crystal	symmetry	case	observed	method	remark	result
RbAuTe2	No. 194	-	-	MACE-MPA-0 (machine-learned potential)	-	elastic constant C11 31.65 GPa; elastic constant C12 34.84 GPa; elastic constant C13 22.55 GPa; elastic constant C33 55.77 GPa; elastic constant C44 6.27 GPa
SrPtGe3	No. 107	-	-	LDA	-	density of states within about 0.2 eV of the Fermi level 0.317 states/eV per atom
marcasite FeS2	-	+1.6% uniaxial strain along [001]	unstrained FeS2 (Pnnm): highest zone-centre phonon = 455 cm⁻¹ (Raman scattering)	PET-MAD-S 1.6+D3(BJ) (machine-learned potential)	without LO-TO splitting	highest zone-center phonon 456 cm-1
MnBi	No. 194	-1.2% biaxial strain in the (0001) plane	unstrained MnBi (low-temperature phase, P63/mmc): saturation moment per atom = 1.98 μB	AM05	-	magnetic moment 1.69 μB/atom
cubic pyrochlore Pb2Ta2O7	-	at 12 GPa	-	MACE-MPA-0 (machine-learned potential)	-	volume 13.5 Å³/atom
SbBN2	No. 156	-	-	PBEsol	-	formation energy 0.25 eV/atom
HfRuTi2O8	No. 12	on the lattice of HfZrTi2O8	-	WC	-	magnetic moment 0.17 μB/atom
HfNb3Si2C6	No. 156	-	-	PBE	-	density of states within about 0.4 eV of the Fermi level 0.288 states/eV per atom
Y2Pd2Pb	No. 127	+1% uniaxial strain along [001], other dimensions held	-	PBEsol	-	uniaxial stress, positive in tension 1.230 GPa
WHfS3Se	P3m1	on the lattice of WTiS3Se	-	r²SCAN+rVV10	-	density of states within about 0.2 eV of the Fermi level 0.213 states/eV per atom
TaWS2Se2	No. 156	+1% biaxial strain in the (0001) plane	-	PBEsol	-	density of states within about 0.4 eV of the Fermi level 0.341 states/eV per atom
WO3	Pm-3m	-	formation enthalpy = -843 kJ/mol (ReO3 type)	r2SCAN	-	formation energy -2.27 eV/atom